DFT results

manganese(II) iodide (MnI2) (C2/m), -0.8% axial strain in the [010] direction / LDA (remark: doubtful) / mean electron effective mass: 1.10 m_e
lead scandium tantalate (Pb2ScTaO6) (Amm2) / PBE / density: 8.586 g/cm³ / mean distance to the nearest neighbour: 2.057 Å / lattice constant a: 8.183 Å / lattice constant b: 5.849 Å / lattice constant c: 5.950 Å / mean distance from the Pb site to its 12 nearest neighbours: 2.940 Å
Al1 As1 Ga1 Sb1 (R3m), under biaxial strain of +2% in the (0001) plane / PBE+D3(BJ) / energy relative to the unstrained cell: 7.898 meV/atom / mean in-plane stress, positive in tension: 2.328 GPa
cubic aluminum antimonide / PBEsol / Poisson's ratio (Hill average): 0.273 / Vickers hardness (empirical estimate): 4.388 GPa / longitudinal speed of sound in a polycrystal: 4.682 km/s / transverse speed of sound in a polycrystal: 2.617 km/s / elastic Debye temperature: 282.0 K; vs experiment: Poisson's ratio = 0.268 (isotropic average of measured elastic constants), microindentation hardness = 400 kgf/mm² (sphalerite, 50 g load), longitudinal speed of sound = 4.85 km/s (298 K), transverse speed of sound = 2.84 km/s, Debye temperature = 292 K
Fe1 H2 Ti1 (Pmma) / PW91 / density of states within about 0.2 eV of the Fermi level: 0.714 states/eV per atom / spin polarisation near the Fermi level: -12.71 % / largest spin moment on one atom: 0.970 μB
Zr3Si3N8 (P-6) / PBEsol / density: 4.122 g/cm³ / mean distance to the nearest neighbour: 1.833 Å / lattice constant a: 8.336 Å / lattice constant c: 3.146 Å / mean distance from the Zr site to its 4 nearest neighbours: 2.036 Å
Pb1 Sb2 Si1 (R3m), at a pressure of 2 GPa / rev-vdW-DF2 / change in volume: -16.93 %
Ba2 Ge1 S6 V1 (P-3m1) / WC / density of states within about 0.2 eV of the Fermi level: 0.354 states/eV per atom / spin polarisation near the Fermi level: 97.00 % / largest spin moment on one atom: 1.139 μB